Calculated properties

CaPbTe2 (space group P4/mmm), neutral Pb-on-Ca antisite, 32-atom cell | PBE | average outward displacement of the defect's nearest neighbors: 0.042 angstrom | largest displacement magnitude among host-lattice atoms: 0.043 angstrom
ordered Hf0.75Ti0.25S2 (space group P2/m, #10), neutral sulfur monovacancy (site 2 of 3), 24-atom cell, from the pure elements | vdW-DF2 (remark: doubtful: it includes the strain energy of another functional's geometry) | formation energy: 2.86 eV
Co2FeAl (space group P4/mmm, #123) | PBEsol (remark: doubtful: it includes the strain energy of another functional's geometry) | formation enthalpy: -0.31 eV atom⁻¹; vs observed: Co2FeAl (alloy, Pm-3m): formation enthalpy = -90 kJ/mol (298 K, high-temperature direct synthesis calorimetry)
beta-NaFeO2-type lithium gallium disulfide, (100) face, 16.4 Å film | PBE0@PBE | electron affinity (EA): 2.84 eV
ordered Hf0.2Zr0.8N (space group R-3m, #166) | PET-OMat-S (machine-learned potential) | elastic modulus C44: 159.4 GPa
ZrTiN (space group Pmn21, #31), (100) face, 7.9 Å film | PBEsol | vacuum work function: 2.59 eV
ScZr2TaO8 (space group I-4, #82) | SevenNet-l3i5+D3(BJ) (machine-learned potential) | elastic modulus C11: 334.1 GPa | elastic modulus C12: 144.3 GPa | elastic modulus C13: 73.05 GPa | elastic modulus C33: 260.4 GPa | elastic modulus C44: -9.18 GPa | maximum phonon frequency at Γ (simulation cell): 775.9 1/cm
MgZr2TiBi2 (space group Immm, #71) | LDA (remark: doubtful: it includes the strain energy of another functional's geometry) | formation enthalpy: -0.20 eV atom⁻¹
Mo3TaS6Se2 (space group P3m1, #156), neutral molybdenum monovacancy (site 3 of 3), 36-atom cell | vdW-DF | electronic density of states near the Fermi level (within about 0.4 eV): 0.389 states/eV per atom
AlGa3Te2Se2 (space group Cm, #8) | PBE+D3(BJ) | effective mass of electrons: 0.14 m0
TiVO4 (space group Pmn21, #31), (100) face, 3.7 Å film | PBE+U (remark: doubtful: the result may owe much to the strain of another method's geometry) | IP: 5.14 eV
Co3Ni3Cd2N2 (space group Pmmm, #47), oxygen incorporated on the nitrogen sublattice (next to 4 Co and 2 Ni), 25% O | PBE | electronic density of states near the Fermi level (within about 0.4 eV): 0.823 states/eV per atom | spin polarisation in the vicinity of the Fermi level: -47.90 % | net spin magnetic moment per cell: 7.157 μB | largest local magnetic moment (spin contribution): 1.111 μB
rutile (titanium(IV) oxide), iron incorporated on the titanium sublattice, 1 in 8 | LDA | lattice parameter along the a axis: 4.525 angstrom | lattice parameter c: 2.896 angstrom | ⟨d⟩ from the doped site to its 6 NNs: 1.869 angstrom | change in average atomic volume: -1.720 %
VSSe (space group P63mc), sheet, 3 layers | MS2 | computed energy band gap: 0.00 eV
ordered Ta0.8Nb0.2C, (100)-cut slab, about 9 Å thick ({211} on the underlying cubic axes) | PBEsol | vacuum work function: 3.91 eV
wurtzite cadmium(II) sulfide, (10-10) face, 7.3 Å film | PBE+D3 | computed energy band gap: 1.59 eV; vs observed: bulk CdS (P63mc): band gap = 2.4 eV (295 K)